DFT results

Calculations on orthorhombic SnPd2Ba in Pnma, No. 62 with r²SCAN+rVV10 yield a net moment of 0.00 μB/atom.
With DFT (r2SCAN), we obtain for NaTl-type AlLi a net moment of 0.00 μB/atom.
Calculations on orthorhombic ZnAg2GeS4 in Pmn21, No. 31 with DFT (r2SCAN) yield a net moment of 0.00 μB/atom.
With HSEsol, we obtain for tetragonal Ca5Te4S in I-4m2, No. 119 a net moment of 0.00 μB/atom.
With DFT (r2SCAN), we obtain for Sc2OsSn in P4/mmm a net moment of 0.00 μB/atom.
Calculations on Zn4Ta2O9 in P-3c1 with hybrid DFT (HSE06) yield a net moment of 0.00 μB/atom.
Calculations on trigonal AlInTi4N2 in P-3m1, No. 164 with r²SCAN+rVV10 yield a net moment of 0.00 μB/atom.
With DFT (r2SCAN), we obtain for orthorhombic Al4SiC4 in Pnma, No. 62 a net moment of 0.00 μB/atom.
Calculations on orthorhombic FeLa3O6 in Cmc21, No. 36 with r²SCAN+U yield a net moment of 0.50 μB/atom.
Calculations on rhombohedral Ni8MnMg3 in R3m, No. 160 with DFT (r2SCAN) (remark: the magnetic order is undecided) yield a net moment of 0.62 μB/atom.
Calculations on orthorhombic Cu4Hf3Si4 in Immm, No. 71 with DFT (r2SCAN) yield a net moment of 0.00 μB/atom.
Calculations on Cd3SbBr2Cl in Pm with r²SCAN+rVV10 yield a net moment of 0.00 μB/atom.
With DFT (r2SCAN), we obtain for orthorhombic NbHf4Ge4 in Pnma, No. 62 a net moment of 0.00 μB/atom.
Calculations on rhombohedral Bi2GeSe4 in R-3m, No. 166 with r²SCAN+D4 yield a net moment of 0.00 μB/atom.
Calculations on α-Rh2As with DFT-PBEsol yield a net moment of 0.00 μB/atom.
Calculations on MgHg3Se4 in I-42m with r²SCAN+rVV10 yield a net moment of 0.00 μB/atom.
Calculations on cubic ReNiBa2O6 in Fm-3m, No. 225 with DFT (r2SCAN) (remark: the magnetic order is undecided) yield a net moment of 0.30 μB/atom. Measurements on it find a saturation moment per atom of 0.1 μB.
With r²SCAN+U, we obtain for monoclinic MnNiDy2O6 in P21/c, No. 14 (remark: 4f moments left out) a net moment of 0.50 μB/atom.
Calculations on LuTaO4 in P2/c with hybrid DFT (HSE06) yield a net moment of 0.00 μB/atom.
With DFT (r2SCAN), we obtain for rhombohedral Al8ZrC7 in R-3m, No. 166 a net moment of 0.00 μB/atom.
Calculations on hexagonal PbTh2C in P63/mmc, No. 194 with DFT (r2SCAN) yield a net moment of 0.00 μB/atom.
Calculations on tetragonal Sn2CuDy in P4/nmm, No. 129 with DFT (r2SCAN) (remark: 4f moments left out) yield a net moment of 0.00 μB/atom.
With r²SCANh, we obtain for rhombohedral BiLuBa2O6 in R-3, No. 148 a net moment of 0.00 μB/atom.
With DFT (r2SCAN), we obtain for trigonal Cd6MgBa2 in P-3m1, No. 164 a net moment of 0.00 μB/atom.
Calculations on Ca2NiSi in R3m with DFT (r2SCAN) yield a net moment of 0.00 μB/atom.
Calculations on WC-type ZrSe with r²SCAN+rVV10 yield a net moment of 0.00 μB/atom.
Calculations on orthorhombic W2BaO6 in Cmcm, No. 63 with r²SCANh yield a net moment of 0.11 μB/atom.
With DFT (r2SCAN), we obtain for orthorhombic SiSe in Cmc21, No. 36 a net moment of 0.00 μB/atom.
With DFT (r2SCAN), we obtain for Ni8AlSi2 in Immm a net moment of 0.00 μB/atom.
Calculations on orthorhombic V2In2O7 in Pnma, No. 62 with r²SCAN+U+rVV10 yield a net moment of 0.18 μB/atom.
With DFT (r2SCAN), we obtain for rhombohedral IrNiSr3O6 in R-3c, No. 167 (remark: the magnetic order is undecided) a net moment of 0.00 μB/atom.
Calculations on orthorhombic PdK2O2 in Immm, No. 71 with DFT (r2SCAN) yield a net moment of 0.00 μB/atom.